Computed values

| compound | space group | system | functional | remark | result | expt. |
|---|---|---|---|---|---|---|
| chalcopyrite AgGaS2 | I-42d | - | DFT (PBEsol) | - | volume 21 Å³ per atom | volume 21.30 Å³/atom (diffraction) |
| PdNiTe₂Se₂ | P2/m, monoclinic | 1 + 1 superlattice | DFT (PBE) | - | density of states within about 0.4 eV of the Fermi level 0.476 states/eV per atom; shear modulus (Hill average) 19.60 GPa; Young's modulus (Hill average) 51.82 GPa; highest zone-centre vibration of the computed cell 246.6 cm⁻¹ | - |
| CoCuAl | P3m1, trigonal | - | DFT (PBE) | - | density of states within about 0.4 eV of the Fermi level 0.824 states/eV per atom; spin polarisation near the Fermi level -43.86 %; largest spin moment on one atom 1.136 μB | - |
| rock-salt zirconium nitride | Fm-3m, cubic | - | DFT (PBE) | doubtful | mean distance to the nearest neighbour 2.298 Å | - |
| SnSiO₄ | Pmn2₁, orthorhombic | - | DFT (PBE) | - | hole mass (harmonic mean over directions) 1.602 m_e | - |
| LaNiC2 | Amm2 | - | r2SCAN+rVV10 | - | volume 14 Å³ per atom | - |
| Sb₂SeTe₂ | - | 2D slab, two layers, turned 180°, Te over Sb | PBE+D3(BJ) | doubtful | ionization potential 5.3 eV | - |
| fct CoPt | - | 1 + 1 superlattice | rSCAN | - | computed band gap 0.0 eV | CoPt (phase not stated): band gap 0 eV (metallic, no gap) |
| magnesium metastannate | Cm, monoclinic | - | PBE0@PBE | - | computed band gap 4.1 eV | MgSnO3 (phase not stated): optical gap 3.38 eV (film, direct allowed, spray-deposited from 1:1 Mg:Sn solution, annealed at 500 C, Tauc plot) |
| HfSTe | - | 2D slab | PBE+D3(BJ) | - | density of states within about 0.2 eV of the Fermi level 0.225 states/eV per atom | - |
| FeBr2 | - | sheet, two layers, parallel, Br over a deeper Br | rev-vdW-DF2 | - | work function 5.4 eV | - |
| HfZr₃C₂N₂ | Pmm2, orthorhombic | 2 + 2 superlattice | DFT (r2SCAN) | - | energy of formation -1.6 eV per atom | - |